crystal, symmetry, method, volume per atom [Å³/atom], lab value
cubic Y3Cu3Sb4, #220, r2SCAN, 22, -
orthorhombic Y6SnS4, #63, r2SCAN, 24, -
monoclinic CsHf6Zr3N12, #12, r2SCAN, 16, -
SrZr4C3N2, R-3m, r2SCAN, 14, -
CdZnGe2N4, Pc, HSE06+D3, 12, -
NaTh2Ga2Ge2N2, P-3m1, r2SCAN, 21, -
orthorhombic CoPdSn2Te2, #29, r2SCAN, 22, -
MnCo2Ni2Al5, R-3m, r2SCAN, 12, -
Hf2TiO6, P21/c, r2SCAN0, 11, -
tetragonal Ba12TiO8(O2)6, #129, r2SCAN, 18, -
tetragonal ZnIn2SnSb4, #121, r2SCAN+rVV10, 33, -
rhombohedral Ca3TeO6 (calcium orthotellurate), #146, r2SCAN, 13, -
trigonal Sr21Zn41Si3P40, #143, LAK, 21, -
cubic Hf7Pt8AlGe8, #216, r2SCAN, 19, -
β-potassium ditelluride, -, r2SCAN+rVV10, 41, volume 42.70 Å³/atom (diffraction)
Rh2BiTe, P-6m2, r2SCAN, 20, -
orthorhombic HgWO4 (mercury tungstate), #60, r2SCAN+rVV10, 14, "HgWO4 (C2/c): volume 13.47 Å³/atom (295 K, diffraction)"
orthorhombic MoCoIr2, #63, r2SCAN, 14, -
monoclinic MgMn3Mo4O16, #3, r2SCAN+U, 11, -
orthorhombic Mg5Ni2O8, #71, r2SCAN+U, 10, -
hexagonal CaNi4B, #191, PBEsol, 12, -
triclinic W7PoO24, #1, r2SCAN+U, 13, -
cubic Lu3Ru4Ge13, #223, r2SCAN, 18, -
tetragonal LiGaS2 (lithium thiogallate), #122, r2SCAN, 20, LiGaS2 (Pna21): volume 20.01 Å³/atom (diffraction)